Simulation summary

At the PET-OMat-S (machine-learned potential) level, neutral Ga(As) (next to 3 Ga and 1 In) in In₂GaPAs₂ in P3m1 (24-atom supercell, referenced to the pure elements) shows a formation energy of 1.7 eV.
At the HSE06+D4 level, Ca2Mg4AsN3 in Cm shows a calculated band gap of 0.7 eV.
According to DFT (r2SCAN), wurtzite MgSe in P63mc has a calculated smallest direct gap of 3.353 eV. Experimentally, MgSe (zinc blende, F-43m) has a band gap of 4.05 eV (300 K).
According to hybrid DFT (HSE06), Sn(In) (site 2 of 3) in a sheet of ordered Al₀.₂₅In₀.₇₅Se (1 out of 9) (remark: doubtful) has an electron affinity of 4.2 eV.
According to DFT-PBEsol, Ru₂RhCoAl₄ in Cmmm has a lattice constant a of 5.880 Å, a lattice constant b of 11.77 Å, a lattice constant c of 2.944 Å, a density of 7.693 g/cm³, a mean distance to the nearest neighbour of 2.528 Å and a mean distance from Co to its 14 nearest neighbours of 2.700 Å.
According to DFT (r2SCAN), Mo3ReSe8 in Pmm2 has a density of states within about 0.4 eV of the Fermi level of 0.219 states/eV per atom.
At the GFN1-xTB (tight binding) level, B substituting for Si (next to 3 Ge and 1 Si) in GeSi3 in R3m (under +4.5% of biaxial strain in the (0001) plane ({111} on the underlying cubic axes), 1 in 21) shows a calculated widest gap near the Fermi level of 0.226 eV and a calculated gap between filled and empty levels of 0.000 eV.
At the PET-MAD-S 1.6 (machine-learned potential) level, the (111) surface of AuCu3-type YIn3 in Pm-3m (10.5 Å film) shows a surface energy of 0.8 J/m2.
According to MACE-MPA-0 (machine-learned potential), InAlGa₂As₃Sb in Cm has a longitudinal speed of sound in a polycrystal of 4.314 km/s, a transverse speed of sound in a polycrystal of 2.326 km/s and an elastic Debye temperature of 259.3 K.
At the optB88-vdW level, the (112̄0) face of GaAlNAs in P3m1 (5.4 Å slab) shows a surface energy of 0.6 J/m2.
At the DFT (r2SCAN) level, bcc elemental iron in Im3̄m shows an elastic constant C44 of 96.70 GPa, a largest spin moment on one atom of 2.704 μB, a Poisson's ratio (Hill average) of 0.340, a longitudinal speed of sound in a polycrystal of 5.752 km/s, a transverse speed of sound in a polycrystal of 2.829 km/s and an elastic Debye temperature of 416.3 K. In experiments on it, the C44 is 116 GPa (α, 298 K), the ordered moment is 2.2 μB (bcc, for Fe, 0 K, neutron diffraction), the Poisson's ratio is 0.28 (welded), the longitudinal speed of sound is 5950 m/s (298 K, electrolytic iron), the transverse speed of sound is 3240 m/s (293 K) and the Debye temperature is 470 K (compiled low-temperature limit).
According to DFT-PBEsol, the (001) surface of VSi2 in Fddd (12.5 Å film) has a density of states within about 0.2 eV of the Fermi level of 0.726 states/eV per atom.